Computed values

PBEsol gives Ca1 O6 Pb1 Ti2 (No. 99) a formation energy per atom of -2.82 eV atom⁻¹.

PET-MAD-S 1.6 (machine-learned potential) gives S4 Sn1 Tl4 (No. 215) a volume of 30.4 Å³/atom. Experimentally, S4 Sn1 Tl4 (P21/c) has a volume of 28.52 Å³/atom (293 K, diffraction).

r2SCAN gives Pb5 Se2 Te3 (No. 12) ((001)-plane biaxial strain: -1%) a me* of 0.15 m₀.

PBEsol gives ReCoP (Pnma) (+3.38% shear strain between [010] and [100]) a DOS within ~0.4 eV of EF of 0.803 states/eV per atom.

SCAN predicts that Co2 Pd1 Ru2 Si10 (No. 160) has a DOS within ~0.4 eV of EF of 0.335 states/eV per atom.

RPBE+D3 gives Al1 In1 N2 (No. 31) a me* of 0.18 m₀.

LDA gives Al2 As1 Sb1 (No. 156) a compression modulus of 64 GPa.

LDA predicts that Hg4 Se1 Te3 (No. 215) has a lowest q = 0 optical phonon frequency ν_opt (minus sign if imaginary) of 18.12 cm-1.

PBE predicts that SiGe (Pmma) (+5.4% shear strain between [010] and [100]) (remark: doubtful: the gap is so narrow that the bands may be crossed or inverted) has a computed band gap of 0.06 eV. Experimentally, Si0.5Ge0.5 (alloy, amorphous) has an optical gap of 1.45 eV (film, hydrogenated a-Si,Ge:H, about 50 at.% Ge, glow discharge, Tauc plot).

LDA predicts that Ge2 Mn1 Mo1 (No. 4) (+2% (001) biaxial strain, out-of-plane dimension fixed) has a DOS within ~0.2 eV of EF of 0.670 states/eV per atom, a spin polarization around the Fermi energy of 1.87 % and a maximum local spin moment of 2.443 μ_B.

r2SCAN gives Mo4 Ta3 (No. 12) a theoretical density of 13.26 g/cm^3, a mean nearest-neighbour distance of 2.744 Å, a cell length a of 10.24 Å, a unit cell dimension b of 3.205 Å, a lattice constant c of 7.132 Å and a lattice angle β of the conventional cell of 97.58 °.

PET-MAD-S 1.6 (machine-learned potential) gives Si4 Ti1 V1 Zr2 (No. 47) a volume of 15.9 Å³/atom.